crystal	space group	case	expt.	theory	remark	result
GeMn<sub>5</sub>	Cmmm, #65	-	-	PET-OMat-S (machine-learned potential)	-	bulk modulus K 86 GPa
open-framework elemental silicon (Si24)	-	+1% biaxial strain in (010), no Poisson relaxation	unstrained Si (Cmcm): smallest direct gap = 1.39 eV (powder, optical absorption edge)	DD-r2SCANH	-	calculated minimum direct band gap 1.183 eV
Au<sub>2</sub>CaSrZn	Imm2, #44	-1% uniaxial deformation along [001]	-	r2SCAN	-	longest Sr bond length in the first coordination shell 3.938 Å; mean strain normal to the load axis 0.277 %
H<sub>6</sub>IrLa	R-3m, #166	-	-	vdW-DF3-opt1	-	volume 9.1 A^3/atom
NaRhSe<sub>2</sub>	R-3m, #166	-	-	PBEsol	-	Θ<sub>D</sub> (elastic) 267.5 K
Co<sub>2</sub>LiP<sub>2</sub>	I4/mmm, #139	-	-	r2SCAN	without LO-TO splitting	highest-frequency Γ mode without LO–TO splitting 502 1/cm
La<sub>3</sub>OSc	Pm-3m, #221	-	-	WC	-	formation energy -1.17 eV per atom
Br<sub>5</sub>ClHg<sub>4</sub>I<sub>2</sub>	Fmm2, #42	-	-	HSE06+D3(BJ)	-	formation energy -0.71 eV per atom
Ba<sub>4</sub>Pt	P2/m, #10	-	-	PBEsol+SOC	-	near-Fermi-level density of states (DOS, window half-width ≈ 0.2 eV) 0.794 states/eV per atom
Ga<sub>2</sub>Hf<sub>2</sub>MoV	P-4m2, #115	-	-	r2SCAN	-	calculated density 10.49 g cm⁻³; average distance from each atom to its closest neighbor 2.671 Å; mean interatomic distance between vanadium and its 8 nearest neighbouring atoms 2.638 Å; mean interatomic distance between molybdenum and its 8 nearest neighbouring atoms 2.638 Å
Cl<sub>6</sub>InK<sub>2</sub>Tl<sub>3</sub>	C2, #5	-	-	PBEsol	doubtful	orientationally averaged effective hole mass (harmonic average) 0.892 m_0
LiNaO<sub>4</sub>SiSr	I-4, #82	-	-	GW (G0W0 from PBE)	-	calculated minimum direct band gap 7.448 eV